Computed values

We ran rVV10 on NiSe2 (P-3m1) (-2.4% biaxial strain in the (0001) plane) and found that its average DOS within approximately ±0.2 eV of the Fermi level is 0.533 states/eV per atom, its Fermi velocity averaged over the Fermi surface is 4.727 10⁵ m/s, its strain-induced change in total energy is 11.15 meV/atom and its half-trace of the in-plane stress tensor (compression negative) is -3.895 GPa.
We ran PBEsol on AlC₂Nb₂Ti (P6₃/mmc, No. 194) and found that its average DOS within approximately ±0.4 eV of the Fermi level is 0.303 states/eV per atom, its G_VRH is 134.3 GPa, its Hill Young's modulus EH is 329.8 GPa, its stiffness matrix element C11 is 368.7 GPa, its stiffness matrix element C12 is 108.4 GPa and its stiffness matrix element C13 is 130.9 GPa.
Experimentally, GeTeZr (P4/nmm) has a band gap of 0 eV (tetragonal ZrSiS-type (PbFCl-type), metallic, no gap). We ran LDA on GeTeZr (P4/nmm, No. 129) and found that its calculated band gap is 0.00 eV.
We ran MACE-MPA-0 (machine-learned potential) on CuMoNi₂ (I4̄m2, No. 119) and found that its formation energy per atom is 0.09 eV/atom.
When BiAsTe (C2/m) (at 1 GPa) is calculated with rev-vdW-DF2, the lowest zone-center optical phonon frequency (negative if imaginary) is -46.43 cm⁻¹.
We ran HSE06 on CsAlC2O6 (R-3) and found that its formation energy per atom is -2.00 eV/atom.
When N₃TiWZr (P6̄, No. 174) (constrained to the TiNbWN₃ lattice) is calculated with PBEsol, the average DOS within approximately ±0.2 eV of the Fermi level is 0.488 states/eV per atom, the free-carrier plasma energy averaged over all directions is 3.540 eV, the intraband plasma energy for polarisation parallel to the basal plane is 3.694 eV, the Drude plasma frequency for light polarized along c is 3.209 eV, the bulk resistivity × MFP, directional mean is 13.90 10⁻¹⁶ Ω m² and the in-plane ρλ product is 13.09 10⁻¹⁶ Ω m².
We ran HSE06 on MnSnF6 (P-1) and found that its formation energy per atom is -2.75 eV/atom.
In experiments on unstrained Ni2V (Immm), the volume is 11.57 Å³/atom (diffraction). We ran PET-OMAD-S (machine-learned potential) on Pt2Mo-type Ni₂V (Immm, No. 71) (biaxial ε∥ = -1.6%, (001) plane) and found that its cell volume per atom is 10.8 Å³/atom.
When Cl₆PoRb₂ (I4/m, No. 87) is calculated with SG4, the formation energy per atom is -1.32 eV/atom.
We ran MS1 on cadmium cyanamide (I4̄2d, No. 122) (constrained to the ZnCN₂ lattice) (remark: doubtful: a control may not isolate what it is meant to, or may not be quite as described) and found that its calculated Eg^dir is 2.920 eV.
When AlCr₂Fe (Pmmm, No. 47) (under biaxial strain of +2.4% in the (001) plane, other dimensions fixed) is calculated with PET-OMat-S (machine-learned potential) (remark: without LO-TO splitting), the highest Γ-point phonon frequency is 397 cm⁻¹.